r²SCAN+SOC predicts that Ag4Mo (I4/mmm) (remark: doubtful: it includes the strain energy of another functional's geometry) has a formation energy from the elements of 0.3 eV atom⁻¹.
r2SCAN gives CoN (F-43m) ((110) biaxial strain, ε = +1%) a mean atomic volume of 9 Å³/atom.
r2SCAN gives Ca3Se2S (Pm) a mean distance between the calcium site and the 4 closest atoms of 2.853 Å.
AM05 gives PtCo6Rh (P-6m2) a N(E) within ~0.2 eV of EF of 0.842 states/eV per atom, a spin polarization P close to the Fermi level of -38.21 % and a maximum local spin moment of 1.704 μB.
PET-OMat-S+D3(BJ) (machine-learned potential) gives laitakarite (Bi4Se3) (R-3m) (+2.4% uniaxial strain along [0001], other dimensions held) an E_strain of 2.827 meV/atom and a uniaxial stress (+ tensile, − compressive) of 1.275 GPa.
PBEsol predicts that SrN6 (P21/m) (using the BaN6 cell parameters) has a shear modulus (VRH average) of 10.29 GPa, an aggregate Young's modulus Y (VRH) of 25.84 GPa, a Poisson's ratio from the Hill-averaged bulk and shear moduli of 0.256, a polycrystalline longitudinal elastic wave velocity vl of 3.486 km/s and a speed of sound (shear waves, polycrystal) of 1.996 km/s.
In experiments on LiAlO2 (P41212), the formation enthalpy is -1190 kJ/mol (298 K, Kubaschewski's thermochemical tables). r2SCAN gives LiAlO2 (Cm) a formation energy from the elements of -2.9 eV atom⁻¹.
PBEsol gives Pd8Al (I4/mmm) a mean atomic volume of 14 Å³/atom.